DFT results

compound & space group & system & theory & result & experimental value \\
\hline
rutile cobalt(II) fluoride & - & - & BEEF-vdW & μ$_{spin}$(Co) 2.57 μ_B & ordered moment = 2.57 μB (for Co, at a low temperature) \\
Ca2CuO3 & Immm & - & BLYP & formation energy from the elements -2.3 eV atom⁻¹ & - \\
rhombohedral silver tantalate & R3c & - & revTPSS & mean atomic volume 12 Å3/atom & volume = 12.10 Å³/atom (diffraction) \\
rock-salt PbSe & Fm-3m & - & r2SCAN+rVV10 & atomisation energy per atom 3.57 eV atom⁻¹ & cohesive energy = 523 kJ/mol (heats of formation) \\
Zr$_{5}$Pb$_{3}$ & P6$_{3}$/mcm & - & r2SCAN-L & mean atomic volume 24 Å3/atom & volume = 23.04 Å³/atom (diffraction) \\
D03 Fe$_{3}$Ga & - & - & HSEsol & μ$_{spin}$(Fe) 3.16 μ_B & ordered moment = 2.18 μB (for Fe, 298 K, site D) \\
arsenic triiodide & R$\bar{3}$ & on the r2SCAN+rVV10 structure & G0W0@r2SCAN & calculated minimum direct energy gap 3.21 eV & - \\
europium(III) tungstate & C2/c & - & DFT (PBE) & net spin moment 0.7 μ_B/atom & - \\